Calculated properties

According to AM05, hexagonal CuS has a net magnetization of 0.00 Bohr magnetons per atom. According to r²SCAN0, B1 RbCl (remark: without LO-TO splitting) has a highest optical phonon frequency at Γ of 118 1/cm. When RbCl (Fm-3m) is measured, the highest zone-centre phonon is 118 cm⁻¹ (film, far-infrared transmission).